Computed values

Q: What does DFT (PBEsol) give for AgSn$_{4}$ in I4/mmm, no. 139?
A: The enthalpy of formation is 0.00 eV per atom.

Task: estimate the r2SCAN+rVV10 result for WCr2O8 in P-3m1 (remark: doubtful).
Answer: enthalpy of formation -1.94 eV per atom

Q: What does MS1 give for BaZnCd$_{3}$ in I4mm, no. 107?
A: The enthalpy of formation is -0.27 eV per atom.

Q: What does RPA@r2SCAN give for LiHfPdGa in F-43m?
A: The enthalpy of formation is -0.62 eV per atom.

Task: estimate the GAM result for TiSn3S8 in R-3m.
Answer: enthalpy of formation -0.34 eV per atom

Q: What does DFT-LDA give for Sr3SiO5 in I4/mcm (remark: doubtful: it includes the strain energy of another functional's geometry)?
A: The enthalpy of formation is -3.41 eV per atom.

Q: What does r2SCAN+SOC give for MgCdHg$_{2}$Se$_{4}$ in I-42m, no. 121 (remark: doubtful: it includes the strain energy of another functional's geometry)?
A: The enthalpy of formation is -0.69 eV per atom.

Task: estimate the r2SCAN+rVV10+SOC result for TaW$_{2}$Ti in C2/m, no. 12.
Answer: enthalpy of formation -0.01 eV per atom

Q: What does RPA@PBEsol give for FeAl in Pm-3m (remark: doubtful: it includes the strain energy of another functional's geometry)?
A: The enthalpy of formation is -0.26 eV per atom.
In the lab, it shows a formation enthalpy of -50 kJ/mol (B2).

Task: estimate the DFT (PBEsol) result for AgCuIn2 in Amm2.
Answer: enthalpy of formation 0.03 eV per atom

Q: What does MS0 give for MgNb2O6 in C2/m (remark: doubtful: it includes the strain energy of another functional's geometry)?
A: The enthalpy of formation is -2.90 eV per atom.
Experiment gives MgNb2O6 (Pbcn) a formation enthalpy of -2576 kJ/mol (powder, DSC heat of reaction of MgO with Nb2O5).

Task: estimate the SG4 result for AlB4N5 in I-4m2.
Answer: enthalpy of formation -1.13 eV per atom